Computed values

When CdPb2ZnO4 in Imm2 (at 5 GPa) is calculated with revTPSS, the calculated band-gap energy is 1.16 eV.

We ran M06-HF on S4 Sc4 Te3 in C2/m and found that its calculated band-gap energy is 6.51 eV.

When Ru8 W1 in I4/mmm is calculated with HSE12, the calculated band-gap energy is 0.00 eV.

When La1 O2 in P4$_{2}$/mnm is calculated with PBEsol+D3(BJ) (remark: doubtful: a missing or small moment may come from starting with too little spin, or none), the calculated band-gap energy is 0.00 eV.

We ran rSCAN on Br1 Cl2 Cs3 in P$\bar{6}$m2 (+0.8% uniaxial strain along [0001]) and found that its calculated band-gap energy is 4.94 eV.

We ran HSEsol on ordered Sn$_{2}$HgS$_{1.5}$Te$_{1.5}$ in Pm (at 3 GPa) and found that its calculated band-gap energy is 0.72 eV.

When C4 Si1 in R3m (-1.2% uniaxial strain along [0001]) is calculated with mBJ, the calculated band-gap energy is 2.57 eV.

When Ni1 Ti8 Zn3 in P4/mmm is calculated with r2SCAN, the calculated band-gap energy is 0.00 eV.

We ran r2SCAN on C3 Nb3 V1 in R3m and found that its calculated band-gap energy is 0.00 eV.

We ran LDA on C1 N2 Zn1 in R$\bar{3}$m and found that its calculated band-gap energy is 1.93 eV. Experimentally, C1 N2 Zn1 (I-42d) has a band gap of 4.32 eV (indirect gap).

When Cd2 Pb1 Sn1 Te4 in Pmmm is calculated with LDA, the calculated band-gap energy is 0.00 eV.

We ran OFR2 on Si1 Zr2 in I4/mcm and found that its calculated band-gap energy is 0.00 eV. When it is measured, the band gap is 0 eV (tetragonal, metallic, no gap).

We ran HISS on ordered Hf$_{0.5}$Zr$_{0.5}$V$_{3}$Ge$_{2}$ in Amm2 (+2.4% biaxial strain in the (001) plane, other dimensions held) and found that its calculated band-gap energy is 0.00 eV.

When antifluorite Mg$_{2}$C (+1% uniaxial strain along [111]) is calculated with HSE06, the calculated band-gap energy is 1.39 eV.

We ran vdW-DF-cx on Fe4Pd3Ni in I4/mmm and found that its calculated band-gap energy is 0.00 eV.

When Co2 Cr1 Mn1 Zr2 in Cmcm (+3% biaxial strain in the (100) plane) is calculated with HSEsol, the calculated band-gap energy is 0.00 eV.